Computed values

B2 CuZn, biaxial ε$_{∥}$ = +0.75%, (111) plane
functional: LDA
wavenumber of the lowest-lying optical phonon at the Brillouin zone centre (negative if imaginary): 228.3 1/cm

Mn$_{2}$Ir$_{3}$Ge (P6$_{3}$/mmc, #194)
functional: GGA-PBEsol
remark: not the ground state
wavenumber of the lowest-lying optical phonon at the Brillouin zone centre (negative if imaginary): -79.18 1/cm

Ag$_{2}$FeCuSb$_{2}$O$_{8}$ (P$\bar{4}$, #81)
functional: r²SCAN
wavenumber of the lowest-lying optical phonon at the Brillouin zone centre (negative if imaginary): 34.31 1/cm

C9H8INO2S (P-1), at 1.5 GPa
functional: rVV10
wavenumber of the lowest-lying optical phonon at the Brillouin zone centre (negative if imaginary): 45.85 1/cm

Pb$_{3}$Sn$_{2}$SeTe$_{4}$ (Imm2, #44)
functional: PET-MAD-S 1.6 (machine-learned potential)
wavenumber of the lowest-lying optical phonon at the Brillouin zone centre (negative if imaginary): -40.84 1/cm

BaPbSnBiO$_{6}$ (F$\bar{4}$3m, #216)
functional: MACE-MPA-0 (machine-learned potential)
wavenumber of the lowest-lying optical phonon at the Brillouin zone centre (negative if imaginary): -184.5 1/cm

SrAl2ZrO6 (R32)
functional: SevenNet-l3i5+D3(BJ) (machine-learned potential)
wavenumber of the lowest-lying optical phonon at the Brillouin zone centre (negative if imaginary): -212.0 1/cm

In$_{3}$P$_{2}$Sb (I4/mmm, #139)
functional: GGA-PBEsol
wavenumber of the lowest-lying optical phonon at the Brillouin zone centre (negative if imaginary): 18.74 1/cm

VAu$_{5}$As (P4/mmm, #123)
functional: LDA
remark: not the ground state
wavenumber of the lowest-lying optical phonon at the Brillouin zone centre (negative if imaginary): 55.67 1/cm

CClN (I4mm)
functional: LDA
wavenumber of the lowest-lying optical phonon at the Brillouin zone centre (negative if imaginary): 141.3 1/cm

Co2NiGa3 (P4/mmm)
functional: MACE-MPA-0 (machine-learned potential)
remark: doubtful: it relaxed to a cell whose proportions differ from the given one's by over 8%
wavenumber of the lowest-lying optical phonon at the Brillouin zone centre (negative if imaginary): 106.4 1/cm

BaCaPb (P4/nmm, #129)
functional: HSE06
wavenumber of the lowest-lying optical phonon at the Brillouin zone centre (negative if imaginary): 46.55 1/cm

Co$_{2}$SSe (I$\bar{4}$2d, #122)
functional: PET-OMat-S (machine-learned potential)
wavenumber of the lowest-lying optical phonon at the Brillouin zone centre (negative if imaginary): -69.57 1/cm

Ni$_{2}$CuIn$_{2}$ (P3m1, #156)
functional: HSE06
wavenumber of the lowest-lying optical phonon at the Brillouin zone centre (negative if imaginary): 86.07 1/cm

Cs2CaClI3 (Immm)
functional: GGA-PBEsol
wavenumber of the lowest-lying optical phonon at the Brillouin zone centre (negative if imaginary): 14.88 1/cm

MgTaCo$_{6}$ (P4/mmm, #123)
functional: SevenNet-0 (machine-learned potential)
wavenumber of the lowest-lying optical phonon at the Brillouin zone centre (negative if imaginary): 107.1 1/cm

SnGe3Te4 (Pmmm)
functional: MACE-MPA-0 (machine-learned potential)
wavenumber of the lowest-lying optical phonon at the Brillouin zone centre (negative if imaginary): -74.51 1/cm

NbIrCoCu (F-43m)
functional: r²SCAN
wavenumber of the lowest-lying optical phonon at the Brillouin zone centre (negative if imaginary): 178.4 1/cm

Zn$_{2}$SbNi$_{3}$O$_{8}$ (R$\bar{3}$m, #166)
functional: PET-OMat-S (machine-learned potential)
remark: not the ground state
wavenumber of the lowest-lying optical phonon at the Brillouin zone centre (negative if imaginary): 134.8 1/cm

LaScO$_{3}$ (P3m1, #156), at the lattice parameters of LaYO$_{3}$
functional: GGA-PBEsol
wavenumber of the lowest-lying optical phonon at the Brillouin zone centre (negative if imaginary): 115.8 1/cm
direction-averaged optical dielectric constant: 4.957
n$_{∞}$ (orientational average): 2.227
signed birefringence (n$_{ε}$ − n$_{ω}$): -0.041
lab value: LaScO3 (Pnma): refractive index 2.11 (film, ellipsometry at 400 nm)

Sn$_{4}$C$_{2}$TeSe (P$\bar{6}$m2, #187)
functional: SevenNet-l3i5 (machine-learned potential)
remark: doubtful: it relaxed to a cell whose proportions differ from the given one's by over 8%
wavenumber of the lowest-lying optical phonon at the Brillouin zone centre (negative if imaginary): -116.6 1/cm

MnCoGe (I4mm, #107)
functional: r²SCAN
remark: doubtful: it relaxed to a cell whose proportions differ from the given one's by over 8%
wavenumber of the lowest-lying optical phonon at the Brillouin zone centre (negative if imaginary): 171.5 1/cm

SiNiGe (Pnma, #62)
functional: PET-OMat-S (machine-learned potential)
wavenumber of the lowest-lying optical phonon at the Brillouin zone centre (negative if imaginary): 80.48 1/cm

Ti$_{3}$Cu$_{2}$Ga$_{3}$ (P$\bar{6}$2m, #189)
functional: MACE-MPA-0 (machine-learned potential)
wavenumber of the lowest-lying optical phonon at the Brillouin zone centre (negative if imaginary): 103.6 1/cm

Ge$_{7}$Si (P$\bar{4}$m2, #115), +2% uniaxial deformation along [100]
functional: rev-vdW-DF2
wavenumber of the lowest-lying optical phonon at the Brillouin zone centre (negative if imaginary): 65.03 1/cm

Ge$_{3}$SnSe$_{2}$Te$_{2}$ (P4mm, #99)
functional: PET-OMat-S (machine-learned potential)
wavenumber of the lowest-lying optical phonon at the Brillouin zone centre (negative if imaginary): -83.41 1/cm

CoNiAg$_{6}$ (Cmmm, #65)
functional: EAM (force field)
wavenumber of the lowest-lying optical phonon at the Brillouin zone centre (negative if imaginary): -64.31 1/cm

Co4Fe (R-3m)
functional: MACE-MPA-0 (machine-learned potential)
wavenumber of the lowest-lying optical phonon at the Brillouin zone centre (negative if imaginary): 68.76 1/cm

Ba$_{2}$IrCuAl$_{4}$ (Amm2, #38)
functional: PET-OMat-S (machine-learned potential)
wavenumber of the lowest-lying optical phonon at the Brillouin zone centre (negative if imaginary): 47.18 1/cm

CBr$_{2}$O$_{4}$ (Pna2$_{1}$, #33)
functional: rVV10
wavenumber of the lowest-lying optical phonon at the Brillouin zone centre (negative if imaginary): 20.46 1/cm

Ta$_{6}$W$_{5}$Ru (Immm, #71)
functional: MACE-MPA-0 (machine-learned potential)
wavenumber of the lowest-lying optical phonon at the Brillouin zone centre (negative if imaginary): 110.4 1/cm

HgCdZnSe$_{3}$ (Imm2, #44)
functional: GGA-PBEsol
wavenumber of the lowest-lying optical phonon at the Brillouin zone centre (negative if imaginary): 27.82 1/cm